Simulation summary

According to DFT-PBEsol, AlH3 in Pnnm (+1% uniaxial strain along [100]) has a lattice parameter a of 5.474 Å, a b lattice parameter of 7.315 Å, a cell parameter along the c axis of 5.743 Å, a mass density of 1.300 g/cc, an average nearest-neighbor distance of 1.717 Å and a minimum first-shell distance around H of 1.701 Å. Measurements on AlH3 (Pnnm) find a = 5.381, b = 7.356, c = 5.775 Å (293 K, diffraction, on the paper's own axes). Measurements on unstrained AlH3 (R-3c) find a density of 1.48 g/cm³.